Computed values

1. TiAs (titanium monoarsenide) (space group #194), at 7.5 GPa: HSE03 calculated bandgap 0.0 eV
2. calcium gold nitride (Ca2AuN) (space group #160): GGA-PBEsol volume 19 Å3/atom [experiment: Ca2AuN (Cmcm): volume 19.89 Å³/atom (diffraction)]
3. Ba2Ag2SeTeH2 (space group #99): MN12-L mh* (harmonic average over directions) 0.708 m₀
4. tantalum nickel silicide (TaNiSi4) (space group #166): DFT-LDA volume 14 Å3/atom
5. ilmenite-type zinc metasilicate: r²SCAN+rVV10 heat of formation -2.4 eV/atom [experiment: ZnSiO3 (phase not stated): formation enthalpy -1263 kJ/mol (298 K)]
6. yttrium germanide (YGe3) (space group #63), +0.8% biaxial strain in the (010) plane: GGA-PBEsol density of electronic states g(E) within roughly 0.2 eV on either side of the Fermi level 0.323 states/eV per atom, strain energy 1.363 meV/atom, direction-averaged in-plane stress σip (positive for tension) 1.322 GPa
7. scandium zinc gallium sulfide (ScZn3GaS6) (space group #160): HSE06 hybrid DFT calculated smallest valence-to-conduction band gap at the same k-point 0.680 eV, mh* (harmonic average over directions) 0.503 m₀
8. magnesium cadmium zinc sulfide (MgCd3Zn3S7) (space group #160), on the lattice of MgCd3Zn3Se7: HSE06 hybrid DFT calculated bandgap 2.2 eV